DFT results

Formula  Symmetry  System  Method  Remark  Result  experimental value
Zn2InAl3O8  R-3m  -  SevenNet-0 (machine-learned potential)  without LO-TO splitting  highest optical phonon frequency at Γ 666 cm-1  -
MgGeN₂ (magnesium germanium nitride)  P2₁/c, no. 14  +2% isotropic strain within the (010) plane  HSE06  -  calculated bandgap energy 3.59 eV  MgGeN2 (Pna21): band gap 4.28 eV (film, optical transmittance)
FeS (ferrous sulfide)  Fm3̄m, no. 225  -  PBEsol  not the ground state; doubtful  bulk modulus B0 86 GPa  FeS (P-62c): bulk modulus 73 GPa (300 K, compression data)
Al2NAs  Pmn21  +2% uniaxial strain along [100], other dimensions held  LDA  -  density of states N(E) averaged over approximately EF ± 0.2 eV 0.072 states/eV per atom; strain energy 3.006 meV/atom; stress along the uniaxial loading direction (positive for tension) 3.218 GPa  -